Computed values

crystal & space group & case & functional & volume [Å³/atom] & lab value \\
\hline
MgCdZn$_{2}$O$_{4}$ (magnesium cadmium zinc oxide) & Ima2, no. 46 & - & DFT (PBEsol) & 13 & - \\
zirconia & Pca2$_{1}$, no. 29 & uniaxial [001] strain of -1.2% & DFT (PBEsol) & 11 & unstrained ZrO2 (Pca21): volume 11.28 Å³/atom (diffraction) \\
Ge1 O8 Sn3 & P2/m, no. 10 & - & PBE+D3(BJ) & 13 & - \\
cadmium indium selenide & I$\bar{4}$2m, no. 121 & under an applied pressure of 4.5 GPa & DFT (PBE) & 27 & - \\